Simulation summary

CrOCl, sheet, +0.8% equibiaxial in-plane strain / RPBE+U / largest local magnetic moment (spin contribution) 3.025 Bohr magnetons / E_strained − E_unstrained 1.125 meV per atom / mean in-plane stress (σ_xx + σ_yy)/2 (negative in compression) 1.224 N/m
hexagonal VN in #194, under biaxial strain of +1% in the (0001) plane / PBEsol / DOS near E_F (about ±0.2 eV) 0.417 states/eV per atom / mean magnitude of the group velocity on the Fermi surface 2.886 10⁵ m/s / E_strained − E_unstrained 3.837 meV per atom / mean in-plane stress (negative in compression) 7.231 GPa
FeCuIr4Se8 in F-43m, +0.5% uniaxial strain along [001] / PBE (remark: not the ground state) / average volume per atom 20 A^3/atom
FeCoPtNi in Pm / PBEsol / net magnetization 1.3 μB/atom; vs experimental value: Fe0.25Co0.25Ni0.25Pt0.25 (alloy, Fm-3m): saturation moment per atom = 1.464 μB (magnetization isotherm at 50 K)
orthorhombic PbZnF4 in #36 / r2SCAN / calculated smallest direct gap 5.420 eV
monoclinic HfGeSiN4 in #8, under biaxial strain of -2.4% in the (001) plane / PET-OMAD-S+D3(BJ) (machine-learned potential) / E_strained − E_unstrained 16.64 meV per atom / mean in-plane stress (negative in compression) -10.56 GPa
cubic Sr2HfFeO6 in #225, alternating spin-up and spin-down (111) planes / PBE / largest local magnetic moment (spin contribution) 1.574 Bohr magnetons / energy difference E − E(FM start) 49.57 meV per Fe atom
hexagonal MnBi in #194, under biaxial strain of -0.75% in the (11-20) plane / PBE / net magnetization 1.8 μB/atom; vs experimental value: MnBi (P63/mmc): net moment = 2.05 μB/atom (at 5 K, by magnetometry, on a single crystal)
double perovskite Ba2ScNbO6 in #225 / HSEsol / calculated band-gap energy 4.2 eV
trigonal GeSb2O6 in #162 / PBE / conduction-band effective mass 0.48 mₑ
trigonal GeSi3 in #156, +1.6% axial strain along [0001] at fixed cross-section / PBE0@PBE / calculated smallest direct gap 1.921 eV
rhombohedral Cd7S5Se2 in #160 / PBEsol / conduction-band effective mass 0.09 mₑ
monoclinic GaAlN2 in #8 / MACE-MPA-0+D3(BJ) (machine-learned potential) / average volume per atom 11 A^3/atom
trigonal WMoN2 in #164 / SevenNet-l3i5 (machine-learned potential) / polycrystalline shear modulus in the Voigt-Reuss-Hill approximation 123.0 GPa / Young's modulus E in the Hill approximation 327.3 GPa / stiffness matrix element C11 472.6 GPa / stiffness matrix element C12 246.8 GPa / stiffness matrix element C13 210.6 GPa / stiffness matrix element C33 617.7 GPa
trigonal Ti3W3Al2C4 in #156 / PBEsol / ΔH_f -0.5 eV per atom
Li2MnFeO4 in P2 / PBEsol / unit-cell edge length a 2.862 Å / lattice constant b 5.902 Å / ρ 4.522 g/cm^3 / mean NN distance 1.970 Å / β angle of the conventional unit cell 90.45 ° / minimum first-shell coordination distance d_min of Fe 1.906 Å
spinel Cd2SnO4 / r²SCAN+rVV10 (remark: doubtful: it includes the strain energy of another functional's geometry) / relative total energy (Imma phase taken as zero) 99.04 meV per atom
rhombohedral NbTaC2 in #166 / r2SCAN / DOS near E_F (about ±0.2 eV) 0.322 states/eV per atom / mean magnitude of the group velocity on the Fermi surface 7.833 10⁵ m/s
orthorhombic MnSeO4 in #63 / rev-vdW-DF2 / ρ 4.183 g/cm^3 / mean NN distance 1.749 Å / unit-cell edge length a 5.627 Å / lattice constant b 8.329 Å / lattice parameter c 6.705 Å / min. NN distance for Mn 2.069 Å; vs experimental value: density = 4.311 g/cm³ (α, NiSO4 type, X-ray density)
orthorhombic W3TeO12 in #25 / r2SCAN (remark: doubtful) / conduction-band effective mass 0.57 mₑ
orthorhombic AuScF4 in #65 / PET-MAD-S 1.6+D3(BJ) (machine-learned potential) / average volume per atom 16 A^3/atom
perovskite YCrO3, under biaxial strain of -0.5% in the (001) plane / PBE (remark: not the ground state) / net magnetization 0.6 μB/atom
hexagonal Ru5Ni in #187 / MACE-MPA-0 (machine-learned potential) / lowest ω_opt(Γ) (< 0 if imaginary) 81.61 cm-1
fluorite-type CoSi2 in #225, under biaxial strain of +1.6% in the (001) plane / PBEsol / lowest ω_opt(Γ) (< 0 if imaginary) 319.6 cm-1
hexagonal TbNi2Al3 in #191 / PBE / average volume per atom 16 A^3/atom
trigonal ZrHf2S6 in #164 / r2SCAN / m_h* (harmonic average over directions) 0.756 mₑ
GeSi7 in Cmm2, at 3 GPa / PET-OMAD-S (machine-learned potential) (remark: without LO-TO splitting) / top zone-centre optical mode 530 cm-1
tetragonal LaCuOSe in #129, under biaxial strain of -0.5% in the (110) plane / r²SCAN+D3(BJ) / calculated band-gap energy 1.8 eV; vs experimental value: unstrained LaCuOSe (P4/nmm): band gap = 2.8 eV (powder, diffuse reflectance absorption edge)
Mg2LaTaO6 in R-3 / MACE-MPA-0+D3(BJ) (machine-learned potential) / stiffness matrix element C44 70.75 GPa
orthorhombic RuPtPdNi in #47 / PW91 / DOS near E_F (about ±0.2 eV) 1.635 states/eV per atom / mean magnitude of the group velocity on the Fermi surface 2.857 10⁵ m/s
monoclinic In3GaP2As2 in #8 / PET-MAD-S 1.6 (machine-learned potential) / average volume per atom 26 A^3/atom
SnSiO4 in Cmmm / PBE0 / calculated band-gap energy 4.7 eV